1. tetragonal BeGeAs2 (I-42d, tetragonal), (111) face: r²SCAN (remark: may be polar) surface energy 1.0 J/m²
2. trigonal Cs2Au5In8 (P3m1, trigonal): r²SCAN density 8.12 g/cm³, energy above competing phases 37 meV/atom, cohesive energy 2.81 eV/atom, states at Fermi level 0.34 per eV per atom
3. orthorhombic Ca3ReN3 (Cmcm, orthorhombic), (100) face: r²SCAN work function 1.9 eV
4. tetragonal Cu4Au2Be2Te3 (P-4m2, tetragonal), (001) face: r²SCAN surface energy 0.4 J/m²
5. monoclinic Ba3ScN3 (C2/m, monoclinic): r²SCAN energy of formation -1.0 eV per atom
6. trigonal Pb(CN)I (P3m1, trigonal): HSE computed band gap 3.4 eV
7. tetragonal Sr3CaMn2O8 (P4mm, tetragonal), (210) face: r2SCAN+U surface energy 1.4 J/m²
8. zincblende lithium fluoride: r2SCAN+rVV10 bulk modulus 60 GPa [lab value: LiF (NaCl structure, Fm-3m): bulk modulus = 67.1 GPa (298 K, adiabatic)]
9. orthorhombic BiAsSe3 (Pnma, orthorhombic), (201) face: r2SCAN+rVV10 (remark: may be polar) surface energy 0.3 J/m²
10. rhombohedral Bi2SeS2 (R-3m, rhombohedral), substitutional Pb on the Bi site (PbBi): r2SCAN+rVV10, against HSE06's band edges defect's donor level, below the conduction-band bottom 1.04 eV, defect's acceptor level, above the valence-band top 0.30 eV, defect's deepest level, from the nearer band edge 0.30 eV
11. WO3 (P63): r2SCAN+U computed band gap 2.5 eV [lab value: WO3 (P21/c): band gap = 2.7 eV (n-type)]
12. orthorhombic magnesium germanium nitride (Pna21, orthorhombic): HSE computed least direct gap 4.11 eV, computed band gap with spin-orbit coupling 4.11 eV [lab value: MgGeN2 (Pna21): band gap = 4.28 eV (film, optical transmittance)]